1. orthorhombic ordered Mg₀.₂₅Zn₀.₇₅S (space group Amm2): LDA (remark: doubtful: it includes the strain energy of another functional's geometry) formation energy -1.02 eV/atom
2. rhombohedral Sr₃Zn₃Bi₂AsH₃ (space group R3): r2SCAN+SOC volume 21.2 Å³/atom
3. tetragonal ScTi₂Co₃ (space group P4/mmm): BLYP+SOC density of states within about 0.4 eV of the Fermi level 1.006 states/eV per atom
4. rhombohedral ThCdNAs (space group R3̄m): revPBE0+SOC bulk modulus 89 GPa
5. orthorhombic NaCuSe (space group Cmcm), under 2 GPa pressure: r2SCAN+D3(BJ)-ATM (remark: without LO-TO splitting) highest zone-center phonon 320 cm-1
6. orthorhombic platinum (space group Cmcm): HSE06 computed band gap 0.00 eV [measured: Pt (Fm-3m): band gap = 0 eV (a metal, no gap)]
7. ZnGeN2 (space group I-42d): N12 (remark: without LO-TO splitting) highest zone-center phonon 757 cm-1 [measured: ZnGeN2 (Pna21): highest zone-centre phonon = 785.9 cm⁻¹ (single crystal, polarized micro-Raman)]
8. rhombohedral In₂Al₃As₄Sb (space group R3m), fixed In₂Al₃P₄Sb cell: SevenNet-l3i5 (machine-learned potential) lowest optical phonon at the zone centre (negative if imaginary) 24.51 cm⁻¹
9. hexagonal Hf₂CrN (space group P6₃/mmc): r2SCAN (remark: not the ground state) volume 15.4 Å³/atom
10. cubic Sc₂IrAg (space group Fm3̄m): v2-sregTM density of states within about 0.2 eV of the Fermi level 0.595 states/eV per atom, mean Fermi velocity 4.716 10⁵ m/s
11. tetragonal LiCuAl₂Se₄ (space group I4̄2m): HSE06 computed band gap 2.56 eV
12. tetragonal WRu₂Ni (space group P4/mmm), +1% [001] uniaxial strain: MACE-MPA-0 (machine-learned potential) energy relative to the unstrained cell 0.877 meV/atom, uniaxial stress, positive in tension 2.046 GPa